First-principles data

## OsSbTe [No. 14], (11-1) surface
r2SCAN+rVV10 results
specific surface energy: 1.5 J m-2

## ZnBe2S3 [Fdd2]
Boltzmann equation in r2SCAN results
mean fractional phonon linewidth ⟨Γ/ω⟩ at T = 300 K from r²SCAN: 0.6 %
κ_l,avg (300 K, phonon BTE, r2SCAN): 19.83 W/(m·K)

## MgMn2Sb2 [No. 164], (20-21) surface
r²SCAN results
specific surface energy: 0.6 J m-2

## AsHfSi [No. 129]
the Boltzmann equation for a metal (r2SCAN, scaled by Ziman's formula, with PBEsol's spin-orbit correction) results
phonon-limited resistivity at 77 K from the Ziman formula (r2SCAN, including any spin-orbit correction): 2.63 μΩ cm

## AuYZn4 [No. 187]
anisotropic Eliashberg theory in r2SCAN results
superconducting transition temperature from anisotropic Eliashberg theory with the r2SCAN functional: 2.2 K

## Cu2S3SeSiZn [No. 1]
HSE results
atomic volume: 19 Å³/atom

## HfMoSi [No. 62]
vdW-DF-cx results
atomic volume: 16 Å³/atom

## ordered InAs0.25P0.75 [No. 38]
a fit to the RPA's screening (on r2SCAN's bands) results
inverse screening length: 1.18 Å⁻¹

## diplatinum silicide (Pt2Si) [No. 139], (112) surface
GGA-PBEsol results
electron work function: 5.3 eV
experiment: Pt2Si (I4/mmm): work function 5.17 eV (photoemission in ultrahigh vacuum)

## defect chalcopyrite zinc aluminum telluride, temperature: 300, mass of: Al, mass: 69.7
Boltzmann equation in the hybrid HSE06, with Al's mass set to 69.7 results
orientationally averaged κ_ph at T = 300 K from the BTE with HSE06 force constants and an artificial mass for one element: 5.70 W/(m·K)
phonon thermal conductivity κ_ph in the best heat-conducting direction at 300 K from HSE06 Boltzmann transport, with the mass of one atomic species altered: 6.53 W/(m·K)
smallest principal value of the HSE06 BTE lattice thermal conductivity tensor at 300 K with the mass of one element artificially altered: 5.28 W/(m·K)
κ_ph along the most conductive direction divided by κ_ph along the least conductive at 300 K (Peierls–Boltzmann equation, HSE06, one element's mass artificially changed): 1.24
HSE06-BTE mean phonon thermal conductivity κ_ph at 300 K with no isotope disorder and the mass of one element substituted: 5.81 W/(m·K)
phonon ⟨Γ/ω⟩ at 300 K (HSE06, BTE, modified mass for one element): 0.82 %

## Cd2HgTe3 [No. 9]
r²SCAN results
optical permittivity ε_opt: 9.34
lowest optical phonon frequency at Γ: 22 cm⁻¹
phonon ω_max: 157 cm⁻¹

## Mg2O4Pt [No. 95], (001) surface
r2SCAN+rVV10 results
specific surface energy: 1.9 J m-2